DFT results

1. TiRhPt (Imm2): MS-PBEl volume 14.8 Å³ per atom
2. ordered RuGa$_{0.5}$Al$_{0.5}$ (P4/mmm): PET-OMAD-S (machine-learned potential) volume 13.2 Å³ per atom
3. LiNbPtZn (F$\bar{4}$3m): r2SCAN volume 14.5 Å³ per atom
4. Al2TeSe4 (I4/m), -3% uniaxial strain along [110]: r2SCAN volume 26.3 Å³ per atom
5. cubic spinel cadmium indate: HSE06 volume 13.9 Å³ per atom [experiment: volume 13.75 Å³/atom (diffraction)]
6. MgHfPd$_{2}$ (Fm$\bar{3}$m), +3% equibiaxial strain in (111): HSE12+SOC volume 17.6 Å³ per atom
7. BeHg4Se5 (I-4), +1% biaxial strain in the (001) plane: vdW-DF2 volume 30.3 Å³ per atom
8. ZrAuAl (F-43m): PET-OMAD-S (machine-learned potential) volume 20.4 Å³ per atom
9. KLiCdTe2 (I-4m2): PBEsol volume 30.2 Å³ per atom
10. LaMo$_{2}$Si$_{2}$C (P4/mmm): LDA volume 15.8 Å³ per atom
11. Cs$_{2}$HgGeSe$_{4}$ (I$\bar{4}$2m): PBEsol volume 31.6 Å³ per atom
12. Ba2Mg2Al5Ga (C222): PBEsol (remark: doubtful: it relaxed to a cell whose proportions differ from the given one's by over 8%) volume 24.2 Å³ per atom
13. CdZn3SSe3 (P3m1): r2SCAN volume 23.3 Å³ per atom
14. AgCu (Pm-3m): LAK volume 15.8 Å³ per atom
15. Ca$_{6}$HfSe$_{2}$S$_{6}$ (Fm$\bar{3}$m): mBEEF volume 25.7 Å³ per atom
16. La$_{2}$Fe$_{2}$Al$_{2}$C (C2/m): HSE06 volume 19.0 Å³ per atom
17. NaLa2RuO6 (C2/m): PBEsol (remark: not the ground state) volume 13.0 Å³ per atom [experiment: NaLa2RuO6 (P21/c): volume 13.24 Å³/atom (diffraction)]
18. SrLiN (I4mm): SCAN volume 15.9 Å³ per atom
19. Mg3TaN3 (Cmcm), +1% biaxial strain in the (100) plane: MACE-MPA-0 (machine-learned potential) volume 13.2 Å³ per atom
20. tetragonal yttrium dicarbide, [110] axis strained uniaxially by -2%: PBEsol volume 13.3 Å³ per atom [experiment: unstrained YC2 (I4/mmm): volume 13.95 Å³/atom (diffraction)]
21. WMoC2 (Amm2): PBEsol volume 10.2 Å³ per atom
22. L10 MnPd, [110] axis strained uniaxially by -0.75%: HSE06 volume 15.5 Å³ per atom [experiment: unstrained MnPd (P4/mmm): volume 14.84 Å³/atom (diffraction)]
23. PtCd$_{2}$ (Fm$\bar{3}$m): LDA volume 20.6 Å³ per atom
24. TbSH (P4/nmm): r2SCAN volume 15.5 Å³ per atom